Simulation summary

| Crystal | Symmetry | Case | Functional | Remark | Result | measured |
|---|---|---|---|---|---|---|
| MgO2 | P42/mnm | - | MACE-MPA-0 (machine-learned potential) | - | total energy with respect to the Pa-3 structure 614.2 meV/atom | - |
| ilmenite-type ZnSnO3 | R-3 | - | GLLB-SC | - | theoretical E_g 3.37 eV | band gap = 3.7 eV (powder, optical absorption) |
| Rb3VSi2O7 | Cmcm | - | PBE+U | - | a-axis length 5.723 Å; lattice constant b 9.860 Å; cell length c 13.64 Å | - |
| MnFePd3Co3 | P2/m | +1.5% biaxial strain in the (010) plane | DFT-PBEsol | - | net spin moment 1.54 μB per atom | - |
| Na2SrPbS4 | I-42m | - | HSE06@PBE | - | theoretical E_g 2.68 eV | - |
| Sn3N4 | I-43d | - | DFT-PBE | doubtful: the gap is so narrow that the bands may be inverted | directionally averaged hole effective mass (harmonic mean) 1.936 m0 | - |
| L12 AlFe3 | Pm-3m | - | MACE-MPA-0 (machine-learned potential) | - | lowest zone-center optical phonon frequency (negative if imaginary) 176.4 cm⁻¹ | - |
| SnGa4Se7 | Pc | uniaxial strain ∥ [001]: -1% | DFT-PBEsol | - | E_strain 0.447 meV/atom; σ_uniaxial (tensile > 0) -0.472 GPa | - |
| MgEu | Pm-3m | uniaxial strain ∥ [001]: -3% | PET-OMat-S (machine-learned potential) | - | E_strain 1.441 meV/atom; σ_uniaxial (tensile > 0) -0.490 GPa | - |
| TaWAs2Cl2 | P-6m2 | - | PBE+D3(BJ) | without LO-TO splitting | ω_max(Γ) 300 cm⁻¹ | - |
| Pt3Ag | Cmmm | uniaxial strain ∥ [001]: -1.5% | DFT-PBEsol | doubtful | mean magnitude of the group velocity on the Fermi surface 4.668 10⁵ m/s | - |
| Sr2TiSnO6 | I4/m | -0.5% biaxial strain in the (001) plane | DFT-PBEsol | doubtful | directionally averaged hole effective mass (harmonic mean) 1.797 m0 | - |